Compound; Space group; Theory; Remark; Bulk modulus B_0 [GPa]; measured
B2 HfPt; Pm-3m; RPBE; -; 169; -
Pt5B4; P6_3/mmc, no. 194; PET-OMat-S (machine-learned potential); -; 234; -
bcc potassium; -; BLYP; doubtful: the pseudopotential, basis or grid may have caused an error; 6; bulk modulus 3.2 GPa (isothermal)
hexagonal cadmium telluride; P6_3mc, no. 186; Stillinger-Weber (force field); -; 43; CdTe (F-43m): bulk modulus 42.1 GPa
Al6P5As; Pmm2; GFN1-xTB (tight binding); -; 70; -
ordered In0.25Ga0.25Al0.5Sb; Pm, no. 6; PET-OMAD-S (machine-learned potential); -; 49; -
SrGa2P2; P6_3/mmc, no. 194; PET-OMAD-S (machine-learned potential); -; 59; -
rock-salt LaSe; Fm-3m; DFT (LDA); -; 84; bulk modulus 74 GPa (powder, synchrotron X-ray diffraction in a diamond anvil cell)